| Crystal | Symmetry | observed | Theory | Result |
|---|---|---|---|---|
| RbBiO3 | R-3 | - | DFT-HSE06 | calculated min. direct gap 2.68 eV; calculated band gap with SOC 2.57 eV; calculated minimum direct band gap with spin-orbit coupling 2.69 eV |
| C9H12ClCuN5O6 | P-1 | - | r2SCAN+rVV10 | calculated min. direct gap 1.96 eV |
| grattarolaite (Fe3O3(PO4)) | - | - | GW (G₀W₀@r2SCAN) | calculated min. direct gap 3.41 eV; calculated band gap with SOC 3.40 eV; quasi-particle pole strength at the valence band top 0.72; QP renormalization factor Z_CBM 0.63 |
| Mg2TaNi3Bi3 | Cc | - | DFT-HSE06 | calculated min. direct gap 0.60 eV; calculated band gap with SOC 0.44 eV; calculated minimum direct band gap with spin-orbit coupling 0.62 eV |
| Ra3CaF8 | I4/mmm | - | DFT-HSE06 | calculated min. direct gap 7.92 eV; calculated band gap with SOC 7.55 eV; calculated minimum direct band gap with spin-orbit coupling 7.66 eV |
| ZnB2S4O16 | P21/c | - | DFT-HSE06 | calculated min. direct gap 7.51 eV; calculated band gap with SOC 7.51 eV |
| TiRuIrAl | F-43m | - | DFT-r2SCAN | calculated min. direct gap 0.52 eV; calculated band gap with SOC 0.31 eV |
| Cr2Ta2O11 | R-3m | - | DFT-HSE06 | calculated min. direct gap 3.18 eV; calculated band gap with SOC 3.11 eV; calculated minimum direct band gap with spin-orbit coupling 3.11 eV |
| KGaF4 (potassium tetrafluorogallate) | Pnma | - | DFT-HSE06 | calculated min. direct gap 8.02 eV; calculated band gap with SOC 8.01 eV |
| Na2CuF4 | P21/c | - | DFT-HSE06 | calculated min. direct gap 5.43 eV |
| AlCrO2Cl2 | Pmm2 | - | DFT-HSE06 | calculated min. direct gap 3.96 eV |
| AgGaTeSe | I212121 | - | DFT-HSE06 | calculated min. direct gap 1.33 eV; calculated band gap with SOC 1.15 eV; calculated minimum direct band gap with spin-orbit coupling 1.15 eV |
| K2NaPuF6 | P21/c | - | r2SCAN+U | calculated min. direct gap 2.32 eV; calculated band gap with SOC 2.09 eV |
| GdCrTeO6 | P-31c | - | DFT-HSE06 | calculated min. direct gap 4.55 eV; calculated band gap with SOC 4.51 eV |
| Tl5PSe4Cl2 | Amm2 | - | r2SCAN+rVV10 | calculated min. direct gap 1.16 eV; calculated band gap with SOC 1.06 eV |
| C24H32N4O6 | P-1 | - | r2SCAN+rVV10 | calculated min. direct gap 3.10 eV |
| YAgPuS4 | Imma | - | DFT-HSE06 | calculated min. direct gap 1.57 eV |
| Ba3Sr3Sb2N2 | P63/mmc | - | DFT-HSE06 | calculated min. direct gap 1.34 eV; calculated band gap with SOC 1.25 eV; calculated minimum direct band gap with spin-orbit coupling 1.25 eV |
| RbCoFeCl6 | C2 | - | DFT-HSE06 | calculated min. direct gap 2.84 eV |
| Na2RaP2 | I4/mmm | - | DFT-HSE06 | calculated min. direct gap 1.15 eV; calculated band gap with SOC 0.90 eV; calculated minimum direct band gap with spin-orbit coupling 1.12 eV |
| ZnTe | P6422 | ZnTe (F-43m): band gap 2.2 eV (approximate), band gap 2.39 eV (2 K) | DFT-HSE06 | calculated min. direct gap 1.44 eV; calculated band gap with SOC 1.27 eV; calculated minimum direct band gap with spin-orbit coupling 1.30 eV |
| BaCu2GeS4 | I-42m | BaCu2GeS4 (P3121): band gap 2.47 eV (powder), band gap 2.49 eV (UV-vis diffuse reflectance) | DFT-HSE06 | calculated min. direct gap 1.94 eV; calculated band gap with SOC 1.94 eV |
| dehydroxylated pyrophyllite (Al2Si4O11) | P-1 | - | DFT-HSE06 | calculated min. direct gap 6.12 eV; calculated band gap with SOC 6.12 eV |
| CoO (cobaltous oxide) | R-3m | - | DFT-HSE06 | calculated min. direct gap 4.24 eV |